First-principles data

We ran PBE on SiC7 (space group #215) (under biaxial strain of -1% in the (001) plane) and found that its strain energy is 3.600 meV atom⁻¹ and its average in-plane stress (tensile positive) is -8.240 GPa. When PrRu3B2 (space group P6/mmm) (-2% biaxial strain in the (0001) plane) is calculated with PBEsol, the V/N is 12.5 Å3/atom. Experiment gives unstrained PrRu3B2 (P6/mmm) a volume of 13.38 Å³/atom (diffraction).